First-principles data

With B3LYP, we obtain for Ba$_6$SbB$_3$S$_{12}$ in No. 14 (remark: it relaxed far from the starting structure) a calculated band gap of 3.93 eV.

Calculations on o-silicon phosphide (cell and ions relaxed in r2SCAN+rVV10) with HISS yield a calculated band gap of 2.15 eV. Measurements on it find a band gap of 1.71 eV.

Calculations on LiCa$_3$OsO$_6$ in No. 167 with MS2 yield a calculated band gap of 1.11 eV.

With HSE06+D3, we obtain for defect chalcopyrite HgIn$_2$Te$_4$ a calculated band gap of 1.37 eV. When HgIn2Te4 (I-4) is measured, the band gap is 0.86 eV (defect chalcopyrite (uncertain), 298 K).

Calculations on O3-lithium cobalt oxide (lattice parameters and atomic positions from r2SCAN+U) with HSE06 with spin-orbit coupling yield a calculated band gap of 4.24 eV.

Calculations on tin(IV) fluoride in No. 139 with PBE0 yield a calculated band gap of 6.51 eV.

With HISS, we obtain for CsErZnSe$_3$ in No. 63 (cell and ions relaxed in r2SCAN+rVV10) (remark: 4f levels left out) a calculated band gap of 3.41 eV. In experiments on CsErZnSe3 (Cmcm), the optical gap is 2.56 eV (for the face normal to the 10.9 Å axis, at an unstated temperature, by optical absorption, on a single crystal).

With r²SCANh, we obtain for KCu$_4$AsS$_4$ in No. 4 (geometry optimized with r2SCAN) a calculated band gap of 2.08 eV.

Calculations on α-lithium oxide with rev-vdW-DF2 yield a calculated band gap of 5.05 eV. Experiment gives Li2O (Fm-3m) an optical gap of 6.6 eV (optical absorption).

With revPBE+D3, we obtain for wurtzite-stannite copper cadmium germanium sulfide in No. 31 a calculated band gap of 0.60 eV. In experiments on Cu2CdGeS4 (Pmn21), the band gap is 2.05 eV (orthorhombic wurtzite-like, quoted from earlier experiment).

With B3LYP, we obtain for barium azide in No. 11 a calculated band gap of 5.44 eV.

Calculations on zinc tungstate in No. 13 (geometry optimized with r2SCAN) with DD-RSH-CAM with spin-orbit coupling yield a calculated band gap of 5.48 eV.